First-principles data

[HSE12s] cubic HfZrIrNi in No. 216: theoretical energy gap = 0.00 eV
[DFT (PBEsol)] monoclinic HfNbCoSi₂ in No. 12: theoretical energy gap = 0.00 eV
[PBEsol+DMFT] trigonal IrCo₃Ni₂(112̄0) slab in No. 156, 3.8 Å film: theoretical energy gap = 0.00 eV
[HSE06 hybrid DFT] SrAgAl2Si in Imm2, (010) surface, 8.8 Å film: theoretical energy gap = 0.00 eV
[HSE06 hybrid DFT] orthorhombic BaZn₂Al₄Ga in No. 71: theoretical energy gap = 0.00 eV
[M08-HX] Cd4TeSe2S in Pm: theoretical energy gap = 3.54 eV
[HSE06 hybrid DFT] Sr3Pb2Nb4O15 in P3m1: theoretical energy gap = 4.22 eV
[SG4] monoclinic Y₂AuP₂O(110) slab in No. 12, 11.5 Å film: theoretical energy gap = 0.35 eV
[HSE06 hybrid DFT] monoclinic Mo₃IrPt₂ in No. 10: theoretical energy gap = 0.00 eV
[HSE06 hybrid DFT] hexagonal La₂Rh₃Zn(101̄0) slab in No. 194, 4.8 Å film: theoretical energy gap = 0.00 eV
[vdW-DF2] tetragonal Cs₃Au₂Br(110) slab in No. 123, 5.9 Å film: theoretical energy gap = 2.26 eV
[r2SCAN+SOC] ScAu2AgGa2 in P-3m1, (11-20) surface, 8.9 Å film: theoretical energy gap = 0.00 eV
[HSE06 hybrid DFT] monoclinic ZnCdHgO₃ in No. 12: theoretical energy gap = 1.64 eV
[HSE06 hybrid DFT] Fr₂SnI₄, (100)-oriented film, about 9 Å thick (on the ordered crystal's own axes): theoretical energy gap = 1.69 eV
[HSE06 hybrid DFT] SrScCuSeTe2 in Cmcm: theoretical energy gap = 1.12 eV
[HSE06 hybrid DFT] RbNbCl6 in R-3: theoretical energy gap = 3.48 eV
[HSE06 hybrid DFT] tetragonal V₅Mo₄Rh in No. 123: theoretical energy gap = 0.00 eV
[r2SCAN+D3(BJ)] CsKCdPbO4 in P2/m: theoretical energy gap = 1.11 eV
[GW (G₀W₀@r2SCAN)] orthorhombic Zr₃SnO₈ in No. 71: theoretical energy gap = 4.39 eV
[HISS+SOC] Cd3S2Te in Imm2, (100) surface, 8.5 Å film: theoretical energy gap = 2.76 eV
[HISS] cubic Mo₃Zn₂N(001) slab in No. 213, 10.1 Å film: theoretical energy gap = 0.00 eV
[rev-vdW-DF2] HfSn2S2Se4 in Cm: theoretical energy gap = 0.18 eV
[HSE06 hybrid DFT] rhombohedral Ti₂Au₂C(101̄1) slab in No. 166, 5.2 Å film: theoretical energy gap = 0.00 eV
[vdW-DF3-opt1] ZrTa2NbN4 in P-6m2, (11-20) surface, 7.5 Å film: theoretical energy gap = 0.00 eV
[DFT (PBEsol)] Fe₄Ir, (110)-oriented film, about 9 Å thick ({310} on the underlying cubic axes), with Ru for the outermost Fe: theoretical energy gap = 0.00 eV
[HSE06 hybrid DFT] tetragonal Ca₄Au₅In in No. 123: theoretical energy gap = 0.00 eV
[DFT (PBEsol)] rhombohedral Sc₂BiTe(112̄0) slab in No. 166, 4.2 Å film: theoretical energy gap = 0.00 eV
[HSE06 hybrid DFT] tetragonal Rh₄PdAl₅(110) slab in No. 123, 4.2 Å film: theoretical energy gap = 0.00 eV
[HSE06 hybrid DFT] tetragonal SrNbNO₂ in No. 108: theoretical energy gap = 2.77 eV [measured: SrNbNO2 (alloy, I4/mcm): band gap = 1.9 eV (optical absorption edge)]
[HSE06 hybrid DFT] orthorhombic TaWMo₂(010) slab in No. 71, 9.0 Å film: theoretical energy gap = 0.00 eV
[HSE03] orthorhombic PtAu₅(010) slab in No. 65, 11.9 Å film: theoretical energy gap = 0.00 eV
[HISS] FeSi, (110)-oriented film, about 14 Å thick: theoretical energy gap = 0.00 eV